{"compound": "HfTiAuCu", "space_group": "P4mm", "method": "HSE06 hybrid DFT", "volume [Å³/atom]": 17}
{"compound": "ordered Mg0.2Cd0.2Hg0.6S", "space_group": "R3m", "system": "-3% biaxial strain in the (10-10) plane", "method": "r2SCAN meta-GGA", "volume [Å³/atom]": 25}
{"compound": "HfCuO3", "space_group": "R3c", "method": "r²SCAN+rVV10", "volume [Å³/atom]": 11}
{"compound": "FeCoNi2", "space_group": "P4/mmm", "system": "+1% biaxial strain in the (001) plane", "method": "HISS", "remark": "doubtful: it relaxed to a cell whose proportions differ from the given one's by over 8%", "volume [Å³/atom]": 12}
{"compound": "SrZnGa", "space_group": "P63/mmc", "method": "HSE06 hybrid DFT", "remark": "doubtful: it relaxed to a cell whose proportions differ from the given one's by over 8%", "volume [Å³/atom]": 25}
{"compound": "CrB-type YSi", "space_group": "Cmcm", "system": "+1.5% biaxial strain in the (100) plane", "method": "r2SCAN meta-GGA", "volume [Å³/atom]": 22}
{"compound": "SnTi2", "space_group": "P63/mmc", "system": "-1.5% biaxial strain in the (0001) plane", "method": "r²SCAN+SOC", "volume [Å³/atom]": 18, "observed": "unstrained SnTi2 (P63/mmc): volume 17.81 Å³/atom (diffraction)"}
{"compound": "CdLi2I4", "space_group": "P-42m", "system": "+2.4% biaxial strain in the (001) plane", "method": "DFT-LDA", "volume [Å³/atom]": 33}